First-principles data

Crystal  Symmetry  Case  Functional  Remark  Calculated bandgap [eV]  observed
4H-SiC  P6₃mc, no. 186  (101̄0) face, 8.0 Å film with H-terminated surfaces  PBEsol  -  2.63  bulk SiC (4H, P63mc): band gap 3.26 eV (below 5 K)
W  -  (110) thin film, approx. thickness 11 Å, Mo instead of the outermost W  RPBE  -  0.00  -
BiSb₃SeTe₅  Cm, no. 8  nanosheet, 1 ML  HSE06  -  1.04  -
Ga₂AlAs₂Sb  P3m1, no. 156  (112̄0) face, film 4.1 angstroms in thickness  r2SCAN  -  1.81  -
HfVO4  P21/c  (001) surface, 10.2 Å film  PBEsol  -  0.00  -
tetragonal γ-LiAlO₂  -  (001) face, film 9.4 angstroms in thickness  PBEsol  -  3.83  -
HfMoO₅  Pm, no. 6  -  PBEsol  -  0.61  -
In2AlSb3  I-4m2  -  HSE06@PBE  -  0.91  -
Al₂SeS  R3m, no. 160  nanosheet, 4 monolayers  PBEsol+D3  -  1.35  -
AgBiAsI  P3m1, no. 156  -  WC  -  0.30  -
HfPdSi  Pnma, no. 62  (010) face, film 7.8 angstroms in thickness  PBE  -  0.00  -
Li2CaSiO4  I-42m  -  HSE06@PBE  -  7.22  -
La2ScS3  Immm  -  SCAN  -  0.00  -
Ga2PAs  C2/m  (100) surface, 13.1 Å film  PBE  doubtful: the gap is so narrow that the bands may be crossed or inverted  0.08  bulk Ga2PAs (alloy, F-43m): band gap 2.0 eV (300 K)
Ni2MnIn  Fm-3m  -  PW91  -  0.00  -
SnGe3  P3m1  -  rSCAN  -  0.00  -